{"compound": "CCu3Hg", "space_group": "Pm-3m", "method": "optB88-vdW", "density of states within about 0.2 eV of the Fermi level [states/eV per atom]": 0.286}
{"compound": "L12 GeNi3", "space_group": "Pm-3m", "system": "under an applied pressure of 6 GPa", "method": "PBEsol", "remark": "without LO-TO splitting", "highest zone-center phonon frequency [cm⁻¹]": 315}
{"compound": "SiTa", "space_group": "Fm-3m", "method": "MS2", "density of states within about 0.2 eV of the Fermi level [states/eV per atom]": 0.562, "mean Fermi velocity [10⁵ m/s]": 6.620}
{"compound": "Fe2Mn", "space_group": "P-3m1", "method": "WC", "density of states within about 0.2 eV of the Fermi level [states/eV per atom]": 1.161, "spin polarisation near the Fermi level [%]": 53.47, "largest spin moment on one atom [μB]": 2.084}
{"compound": "AsBe2Li2Sb", "space_group": "P-6m2", "method": "PET-MAD-S 1.6 (machine-learned potential)", "formation energy [eV per atom]": -0.36}
{"compound": "BiHf2LiO6", "space_group": "I-42m", "system": "under an applied pressure of 4 GPa", "method": "PBEsol", "change in volume [%]": -2.418}
{"compound": "Ni (nickel)", "space_group": "Fm-3m", "experiment": "ordered moment = 0.6 μB (for Ni, reduced to saturation at 0 K)", "method": "PBE", "density of states within about 0.2 eV of the Fermi level [states/eV per atom]": 1.653, "mean Fermi velocity [10⁵ m/s]": 2.859, "spin polarisation near the Fermi level [%]": -78.66, "largest spin moment on one atom [μB]": 0.638}
{"compound": "F10Gd3Na", "space_group": "Fm-3m", "method": "PBE+U", "net magnetic moment [μB per atom]": 1.50}
{"compound": "CdGeN2 (cadmium germanium nitride)", "space_group": "P3m1", "system": "+3% biaxial strain in (0001), no Poisson relaxation", "method": "LDA", "density of states within about 0.2 eV of the Fermi level [states/eV per atom]": 0.145, "energy relative to the unstrained cell [meV/atom]": 19.82, "mean in-plane stress, positive in tension [GPa]": 7.578}
{"compound": "HfO4Zn2", "space_group": "Fd-3m", "method": "PBE", "mean electron effective mass [electron masses]": 0.33}
{"compound": "SrTiO3 (strontium titanate)", "space_group": "Amm2", "experiment": "SrTiO3 (Pm-3m): volume = 11.91 Å³/atom (diffraction)", "method": "PBEsol", "volume [Å³ per atom]": 12.0}
{"compound": "Cs2FeO8S2", "space_group": "R-3m", "method": "PBE+U", "formation energy [eV per atom]": -1.97}
{"compound": "ferroelectric LiNbO3", "space_group": "R3c", "system": "-3% biaxial strain in the (0001) plane", "experiment": "unstrained LiNbO3 (R3c): volume = 10.63 Å³/atom (293 K, diffraction)", "method": "PET-MAD-S 1.6 (machine-learned potential)", "volume [Å³ per atom]": 10.1}
{"compound": "corundum-type titanium(III) oxide", "system": "+2% biaxial strain parallel to (10-10)", "experiment": "unstrained Ti2O3 (R-3c): volume = 10.53 Å³/atom (diffraction)", "method": "GFN1-xTB (tight binding)", "volume [Å³ per atom]": 9.7}
{"compound": "CGeSn2", "space_group": "R3m", "method": "PBEsol", "density of states within about 0.2 eV of the Fermi level [states/eV per atom]": 0.193, "mean Fermi velocity [10⁵ m/s]": 4.477}
{"compound": "SnZrS2Se2", "space_group": "P2/m", "method": "LDA", "remark": "doubtful: it includes the strain energy of another functional's geometry", "formation energy [eV per atom]": -0.89}